Calculated properties

| Compound | Symmetry | Case | Functional | Remark | Result | experiment |
|---|---|---|---|---|---|---|
| Fe5Rh4Ir | P4/m | - | MACE-MPA-0 (machine-learned potential) | - | lowest optical phonon at the zone centre (negative if imaginary) 81.42 cm⁻¹ | - |
| cubic gallium(III) arsenide | - | (110) in-plane biaxial strain of -1.5% | PBEsol+D3(BJ) | - | calculated band gap 0.7 eV | unstrained GaAs (zincblende, F-43m): band gap = 1.43 eV |
| titanium(II) sulfide (TiS) | R-3m | fixed MnS cell | DFT (PBEsol) | - | density of states within about 0.4 eV of the Fermi level 1.081 states/eV per atom; highest zone-centre vibration of the computed cell 314.5 cm⁻¹ | - |
| CaH2O2 | - | sheet, +0.75% biaxial strain in its plane | MACE-MPA-0 (machine-learned potential) | without LO-TO splitting | highest zone-center phonon frequency 3818 cm-1 | - |
| Ba2SI2 | Ibam | - | MACE-MPA-0+D3(BJ) (machine-learned potential) | without LO-TO splitting | highest zone-center phonon frequency 254 cm-1 | - |
| ordered MnSe0.5Te0.5 | C222 | - | HSE06 hybrid DFT | - | net magnetic moment 0.0 μB/atom | - |
| HfSn3O8 | C2/m | fixed HfTi3O8 cell | r2SCAN meta-GGA | - | calculated band gap 3.8 eV | - |
| AlAu | R-3m | - | DFT-LDA | - | volume 16 Å³/atom | - |
| LaGaB2O6 | R3 | - | r2SCAN+rVV10 | - | mean electron effective mass 0.65 m_e | - |
| rock-salt cadmium(II) sulfide | - | - | PBE+D3 | - | volume 20 Å³/atom | CdS (F-43m): volume = 24.81 Å³/atom (diffraction) |
| NbTa2O6 | P-3m1 | (0001) in-plane biaxial strain of +2.4% | DFT (PBE) | - | strain normal to the (0001) plane -3.133 % | - |
| Co5Pt3Ni2 | P4/mmm | - | PET-OMat-S (machine-learned potential) | - | volume 12 Å³/atom | - |
| ordered Hf0.5Zr0.5SnS4 | C2/m | +1% strain applied along the [010] axis | r2SCAN meta-GGA | - | mean electron effective mass 0.24 m_e | - |
| anti-rutile dititanium nitride | - | - | PET-MAD-S 1.6 (machine-learned potential) | - | volume 12 Å³/atom | volume = 12.37 Å³/atom (diffraction) |
| CuZn2O3 | P3m1 | - | revPBE+D3 | - | net magnetic moment 0.0 μB/atom | - |
| CaSrZr2O6 | Amm2 | - | DFT (PBE) | - | calculated band gap 3.5 eV | - |
| ordered Ga0.5Al0.5P0.5Sb0.5 | Pmm2 | - | DFT (PBE) | - | mean electron effective mass 0.16 m_e | - |
| Cr2VWMn4 | R-3m | - | AM05 | doubtful: it includes the strain energy of another functional's geometry | formation energy 0.0 eV/atom | - |
| NiAs-type ScTe | P63/mmc | +1% biaxial strain in the (0001) plane | DFT-LDA | doubtful | mean Fermi velocity 3.379 10⁵ m/s | - |
| Y2PtZn | P4/mmm | - | BLYP | - | density of states within about 0.2 eV of the Fermi level 0.617 states/eV per atom; mean Fermi velocity 4.625 10⁵ m/s | - |
| Hf3SnS8 | P-3m1 | +3% biaxial strain parallel to (0001), zero out-of-plane strain | PBE0@PBE | - | calculated smallest direct gap 3.380 eV | - |
| BaSr2Hf3O9 | P4/mmm | - | r2SCAN meta-GGA | - | calculated smallest direct gap 4.569 eV | - |
| HfTi2N3 | P-3m1 | -1.5% uniaxial strain along [0001] | PET-OMat-S (machine-learned potential) | - | volume 10 Å³/atom | - |
| ordered PtSe1.5Te0.5 | P3m1 | (0001) in-plane biaxial strain of -1.6% | DFT-LDA | - | density of states within about 0.2 eV of the Fermi level 0.548 states/eV per atom | - |